How well do first-principles methods describe MnCuAs (Pnma)?

Debye temperature: calculated: r2SCAN 306 K | lab: 274 K (orthorhombic TiNiSi-type, single crystal, calorimetric, low-temperature heat capacity fit)
Néel temperature: calculated: r²SCAN linear response, Monte Carlo 469 K; r2SCAN 469 K | lab: 360 K (for Mn, of the Mn moments, by resistivity and neutron diffraction, on a single crystal of Cu₀.₉₅MnAs); 312 K (orthorhombic, TiNiSi type, single crystal, approximate)